DFT results

Sr2RuGa [R3m] was studied in WC, where its DOS near EF (about ±0.2 eV) equals 0.821 states/eV per atom and its average electron speed at the Fermi level equals 3.613 10⁵ m/s.

Within HSE, IrRh [P-6m2] (remark: without LO-TO splitting) is found to have a maximum zone-center phonon frequency (no LO-TO splitting) of 209 cm^-1.

Within BEEF-vdW, barium silicide (BaSi2) [P6/mmm] (+1% uniaxial strain along [11-20]) (remark: without LO-TO splitting) is found to have a maximum zone-center phonon frequency (no LO-TO splitting) of 414 cm^-1. In experiments on BaSi2 (orthorhombic, Pnma), the highest zone-centre phonon is 486 cm⁻¹ (film, Raman microscopy).

Sb3AlNAs3 [Cm] was studied in GGA-PBEsol (remark: without LO-TO splitting), where its maximum zone-center phonon frequency (no LO-TO splitting) equals 661 cm^-1.